r²SCAN+rVV10 gives trigonal W2MoSe3Te3 (P3m1) (at 3 GPa) a lattice constant a of 3.390 Å, a lattice constant c of 19.82 Å, a density of 9.120 g/cm³, a mean distance to the nearest neighbour of 2.618 Å, a shortest distance from Te to its first shell of neighbours of 2.709 Å and a longest distance from Te to its first shell of neighbours of 2.737 Å. DFT (PBEsol) predicts that monoclinic Ti6CSe2 (C2/m) has a lattice constant a of 10.05 Å, a lattice constant b of 3.278 Å, a lattice constant c of 7.887 Å, a density of 5.845 g/cm³, a mean distance to the nearest neighbour of 2.299 Å and a β of the conventional cell of 90.61 °. DFT (r2SCAN) gives hexagonal Ti4C2AsSe (P-6m2) a lattice constant a of 3.238 Å, a lattice constant c of 11.76 Å, a density of 5.748 g/cm³ and a mean distance to the nearest neighbour of 2.284 Å. DFT (PBEsol) gives MnCo4Pt (P2/m) (+3% uniaxial strain along [100]) a lattice constant a of 4.511 Å, a lattice constant b of 2.554 Å, a lattice constant c of 6.155 Å, a density of 11.38 g/cm³, a mean distance to the nearest neighbour of 2.453 Å and a shortest distance from Co to its first shell of neighbours of 2.397 Å. DFT (r2SCAN) gives monoclinic Ni3Sb4 (C2/m) (at 2.5 GPa) a lattice constant a of 12.21 Å, a lattice constant b of 3.992 Å, a lattice constant c of 5.413 Å, a density of 8.641 g/cm³, a mean distance to the nearest neighbour of 2.573 Å and a shortest distance from Sb to its first shell of neighbours of 2.533 Å. DFT (r2SCAN) gives monoclinic Ti3Se5 (C2/c) a lattice constant a of 12.26 Å, a lattice constant b of 6.236 Å, a lattice constant c of 9.449 Å, a density of 5.347 g/cm³, a mean distance to the nearest neighbour of 2.515 Å and a β of the conventional cell of 112.2 °. DFT (r2SCAN) predicts that orthorhombic Pd2Ta (Immm) has a lattice constant a of 2.876 Å, a lattice constant b of 3.839 Å, a lattice constant c of 8.443 Å, a density of 14.03 g/cm³ and a mean distance to the nearest neighbour of 2.774 Å. As measured, it has a = 2.896, b = 3.79, c = 8.397 Å (diffraction, on the paper's own axes). DFT (r2SCAN) predicts that orthorhombic Al4CO4 (aluminium tetraoxycarbide) (Cmc21) (+1% uniaxial strain along [001]) has a lattice constant a of 5.723 Å, a lattice constant b of 8.501 Å, a lattice constant c of 9.181 Å, a density of 2.735 g/cm³, a mean distance to the nearest neighbour of 1.800 Å and a shortest distance from C to its first shell of neighbours of 1.900 Å. Experiment gives Al4CO4 (Cmc21) a = 5.76, b = 8.537, c = 9.121 Å (diffraction, on the paper's own axes). DFT (r2SCAN) gives trigonal Ga2CuNi3Hf2 (P3m1) (+0.75% uniaxial strain along [0001]) a lattice constant a of 4.063 Å, a lattice constant c of 8.017 Å, a density of 10.67 g/cm³, a mean distance to the nearest neighbour of 2.491 Å, a shortest distance from Ni to its first shell of neighbours of 2.403 Å and a longest distance from Ni to its first shell of neighbours of 2.732 Å. hybrid DFT (HSE06) gives tetragonal GaCd2LiS4 (I-4) (+1.5% biaxial strain in the (001) plane) a lattice constant a of 5.728 Å, a lattice constant c of 11.13 Å, a density of 3.910 g/cm³, a mean distance to the nearest neighbour of 2.379 Å, a shortest distance from S to its first shell of neighbours of 2.296 Å and a longest distance from S to its first shell of neighbours of 2.574 Å. DFT (r2SCAN) gives orthorhombic Zn3Cu2PdSc2Hf (Amm2) (-0.75% biaxial strain in the (001) plane) a lattice constant a of 3.375 Å, a lattice constant b of 12.14 Å, a lattice constant c of 7.119 Å, a density of 7.949 g/cm³, a mean distance to the nearest neighbour of 2.621 Å and a shortest distance from Sc to its first shell of neighbours of 2.743 Å. DFT (r2SCAN) predicts that Ga5As2Sb3 (R3m) (+0.75% biaxial strain in the (0001) plane) has a lattice constant a of 4.243 Å, a lattice constant c of 51.42 Å, a density of 5.366 g/cm³, a mean distance to the nearest neighbour of 2.543 Å, a shortest distance from Sb to its first shell of neighbours of 2.619 Å and a longest distance from Sb to its first shell of neighbours of 2.659 Å.